Computed values

Q: What does PBE give for GaCoTi (space group P6̄2m, no. 189)?
A: The enthalpy of formation is -0.50 eV atom⁻¹.

Q: What does r²SCAN give for BaNiC₂O₆ (space group R3̄, no. 148)?
A: The enthalpy of formation is -1.89 eV atom⁻¹.

Task: estimate the r²SCAN+U result for vanadium oxyhydroxide (VO(OH)) (space group Pc, no. 7).
Answer: enthalpy of formation -2.00 eV atom⁻¹

Q: What does r²SCAN give for Fe₃Sr₂O₃S₂ (space group Pbam, no. 55)?
A: The enthalpy of formation is -1.77 eV atom⁻¹.

Task: estimate the r²SCAN+rVV10 result for Lu₃H₂O₃F (space group P3m1, no. 156).
Answer: enthalpy of formation -3.05 eV atom⁻¹

Task: estimate the r²SCAN+U result for OsMn₃O₆ (space group P1, no. 1).
Answer: enthalpy of formation -1.76 eV atom⁻¹

Task: estimate the r²SCAN+U result for HfCrRbF₇ (space group Amm2, no. 38).
Answer: enthalpy of formation -3.48 eV atom⁻¹

Task: estimate the PBE result for Co₆Fe₆Y (space group Immm, no. 71).
Answer: enthalpy of formation -0.08 eV atom⁻¹

Q: What does PBE give for Cs2TlSn2 (space group C2/c)?
A: The enthalpy of formation is -0.24 eV atom⁻¹.

Q: What does PBE give for Bi₄Ho₃Li₃ (space group I4̄3d, no. 220)?
A: The enthalpy of formation is -0.54 eV atom⁻¹.

Task: estimate the r²SCAN result for Mg₃Na₂K₃H₁₂ (space group R3̄m, no. 166).
Answer: enthalpy of formation -0.20 eV atom⁻¹

Task: estimate the r²SCAN+U result for MnSrO₂ (space group Pnma, no. 62).
Answer: enthalpy of formation -2.53 eV atom⁻¹

Task: estimate the r²SCAN result for BiPb₂Ba (space group P4/mmm, no. 123).
Answer: enthalpy of formation -0.50 eV atom⁻¹

Measurements on YOCl (P4/nmm) find a formation enthalpy of -3.472 eV/atom (powder, 298 K, solution calorimetry in 4 N HCl).
Q: What does rev-vdW-DF2 give for tetragonal yttrium oxychloride (space group P4/nmm, no. 129)?
A: The enthalpy of formation is -3.32 eV atom⁻¹.

Q: What does r²SCAN+U give for iron tetrafluoride (FeF₄) (space group P4₂/mnm, no. 136)?
A: The enthalpy of formation is -2.04 eV atom⁻¹.

Task: estimate the r²SCAN result for Re₂AcNaO₆ (space group Pmn2₁, no. 31).
Answer: enthalpy of formation -2.19 eV atom⁻¹